beta-Si3N4 (P63/m, #176), neutral Si vacancy defect, 42-site supercell, μ_N at the N-rich limit by DFT-PBEsol => formation energy E_f 9.04 eV
orthorhombic Hf2NbTi5Si8 (Pmm2, #25), Y on the Hf site (site 1 of 2), 1 out of 4 by DFT-r2SCAN => substitution energy 0.08 eV
α-GeSe, ultrathin sheet, 3 layers thick by rev-vdW-DF2 => ionization potential 4.72 eV; vs lab value: GeSe (orthorhombic layered, Pnma): ionisation energy = 5.48 eV (XPS)
monoclinic MoCrSi2 (001) (P21, #4), 4.7 Å slab by DFT (LDA) => net spin moment 0.01 μ_B/atom